Simulation summary

At the HSE06@PBE level, a nanosheet of SnS2 (+2% in-plane biaxial strain) shows a calculated band gap of 2.47 eV.
At the r2SCAN+SOC level, MgTe in P4_2/mnm, No. 136 (-1% uniaxial strain parallel to [100]) shows a calculated band gap of 2.88 eV. Experiment gives unstrained MgTe (F-43m) a band gap of 3.5 eV (quoted in the Experimental column of Table 1).
According to GW (G0W0@r2SCAN), HgInBr4 in P-1, No. 2 has a calculated band gap of 4.07 eV.
According to GGA-PBEsol, In3AlSb4 in P2/m (+2.4% shear strain between [100] and [010]) has a calculated band gap of 0.00 eV.
According to evGW0@r2SCAN, CH3F in P21/c (at 4 GPa) (remark: doubtful: the cells may differ in a second way, such as a distortion that only some of them made, so their differences needn't come from the stated change) has a calculated band gap of 11.68 eV.
At the r²SCAN level, hexagonal Sb2Te in P-3m1, No. 164 (+1.5% uniaxial strain parallel to [11-20]) shows a calculated band gap of 0.00 eV.
At the LDA level, C7H10O5 in P21 (at 1.5 GPa) shows a calculated band gap of 4.11 eV.
At the LDA level, Ni2In in Fd-3m shows a calculated band gap of 0.00 eV.
According to r²SCAN, MnPd2Al4 in R-3m, No. 166 has a calculated band gap of 0.00 eV.
At the HSE level, Ga2SnTe in I-42d, No. 122 (uniaxial [100] strain of +3%, laterally clamped) shows a calculated band gap of 0.35 eV.
According to r2SCAN+D3(BJ), WMo2S2Se4 in Cm, No. 8 ((001) biaxial strain, ε = -2.4%) has a calculated band gap of 0.99 eV.
According to TM, Pd2PTe3 in P-3m1, No. 164 (in the unit cell of Pd2AsTe3) has a calculated band gap of 0.00 eV.